DFT results

CoNiZnSn (I-4m2), on the lattice of CoNiZnGe
functional: HSE06
theoretical band gap: 0.0 eV

Sr$_3$SiO$_5$ (P$\bar{4}$3m, no. 215)
functional: PBEsol
remark: doubtful
reciprocal of the direction-averaged inverse hole effective mass: 1.288 m_0

LaLuP2 (P4/mmm)
functional: HSE06
electronic density of states near the Fermi level (within about 0.2 eV): 0.035 states/eV per atom
Hill shear modulus: 57.62 GPa
Young's modulus E in the Hill approximation: 140.2 GPa
C$_{11}$: 154.8 GPa
C$_{12}$: 65.05 GPa
C$_{13}$: 27.78 GPa

Zr$_2$CoRh (P4/mmm, no. 123)
functional: r2SCAN
formation energy per atom: -0.6 eV/atom

Hf$_2$ZrCN$_2$ (I4mm, no. 107)
functional: vdW-DF3-opt1
mean atomic volume: 12 A^3/atom

ZrAl2Si2 (P-3m1)
functional: LAK
electronic density of states near the Fermi level (within about 0.2 eV): 0.226 states/eV per atom

In$_6$PSb$_5$ (C222, no. 21), at 2 GPa
functional: r2SCAN
largest In–ligand distance in the first coordination shell: 2.811 Å
ΔV/V: -3.818 %

4H-Ag (P63/mmc), -1% biaxial strain in the (0001) plane
functional: LDA
remark: without LO-TO splitting
highest phonon wavenumber at q = 0 (without LO–TO splitting): 189 cm⁻¹

BeCdSe$_2$ (Cm, no. 8), at 1.5 GPa
functional: HSE06
theoretical band gap: 2.5 eV

HfZrPtSe$_6$ (P3m1, no. 156)
functional: PBEsol
electronic density of states near the Fermi level (within about 0.2 eV): 0.106 states/eV per atom

LaPdAs (P6$_3$/mmc, no. 194)
functional: r2SCAN
remark: without LO-TO splitting
highest phonon wavenumber at q = 0 (without LO–TO splitting): 200 cm⁻¹

Cd$_3$HgS$_3$Se (R3m, no. 160)
functional: HSE06
theoretical min. direct gap: 1.479 eV

GeAs$_2$Te$_4$ (R$\bar{3}$m, no. 166), +2.4% biaxial strain in the (0001) plane, other dimensions held
functional: GW (G₀W₀@r2SCAN)
remark: doubtful
theoretical min. direct gap: 0.495 eV

Fr$_2$NbSeCl$_5$ (I4mm, no. 107)
functional: r2SCAN
reciprocal of the direction-averaged inverse hole effective mass: 1.733 m_0

Zr4Ag3AuZn4 (Imm2)
functional: SevenNet-0 (machine-learned potential)
compression modulus: 108 GPa

Sr$_2$MgH$_6$ (P$\bar{3}$m1, no. 164)
functional: WC
mean atomic volume: 12 A^3/atom

Mg$_2$NiCu (Fm$\bar{3}$m, no. 225)
functional: PBEsol
remark: without LO-TO splitting
highest phonon wavenumber at q = 0 (without LO–TO splitting): 305 cm⁻¹

Rb$_2$CrBr$_4$ (I4/mmm, no. 139)
functional: HSE06
magnetic moment: 0.6 μB per atom

1T-MnSe2 (P-3m1), +2.25% biaxial strain in the (0001) plane
functional: rVV10
mean atomic volume: 22 A^3/atom
experimental value: unstrained MnSe2 (Pa-3): volume 22.02 Å³/atom (diffraction)

MgCdZnS$_3$ (R3m, no. 160)
functional: HSE06
lowest Γ-point phonon frequency excluding acoustic modes (imaginary reported as negative): 47.77 cm⁻¹

GaAsO$_4$ (I$\bar{4}$, no. 82)
functional: PBEsol
remark: doubtful
theoretical band gap: 3.5 eV

LiHg$_2$TlSe$_2$O$_2$ (C2, no. 5)
functional: MACE-MPA-0 (machine-learned potential)
lowest Γ-point phonon frequency excluding acoustic modes (imaginary reported as negative): 34.88 cm⁻¹

Sr$_3$Ca$_3$SnS$_8$ (R$\bar{3}$m, no. 166), -3% uniaxial strain along [11-20]
functional: PBEsol
mean atomic volume: 25 A^3/atom

SrAgCuGe2 (I-4m2)
functional: PBEsol
electronic density of states near the Fermi level (within about 0.2 eV): 0.312 states/eV per atom
Hill shear modulus: 39.06 GPa
Young's modulus E in the Hill approximation: 100.3 GPa
C$_{11}$: 137.5 GPa
C$_{12}$: 28.77 GPa
C$_{13}$: 57.96 GPa

filled β-cristobalite-type CsTaN$_2$
functional: PBEsol
remark: without LO-TO splitting
highest phonon wavenumber at q = 0 (without LO–TO splitting): 1116 cm⁻¹

Ni$_5$Al$_3$ (Cmmm, no. 65), +1% biaxial strain in the (010) plane
functional: PBEsol
electronic density of states near the Fermi level (within about 0.2 eV): 0.483 states/eV per atom
E(ε) − E(0): 1.783 meV atom⁻¹
average in-plane stress (tensile positive): 2.487 GPa

NaRuO3 (R-3c)
functional: LDA
remark: doubtful: it includes the strain energy of another functional's geometry
formation energy per atom: -1.5 eV/atom

Cd$_2$Zn$_2$STe$_2$Se (Pm, no. 6)
functional: Stillinger-Weber (force field)
lowest Γ-point phonon frequency excluding acoustic modes (imaginary reported as negative): 68.89 cm⁻¹

BeSiN$_2$ (I$\bar{4}$2d, no. 122)
functional: PBEsol
total (electronic + ionic) dielectric constant: 9

Y$_2$C electride, +1.5% shear strain between [11-20] and [1-100]
functional: PBEsol
lowest Γ-point phonon frequency excluding acoustic modes (imaginary reported as negative): 134.7 cm⁻¹

GaAl$_2$NP$_2$ (Imm2, no. 44)
functional: PBEsol+D3(BJ)
formation energy per atom: -0.6 eV/atom

Ru2NiAl3 (P4/mmm)
functional: optB88-vdW
theoretical band gap: 0.0 eV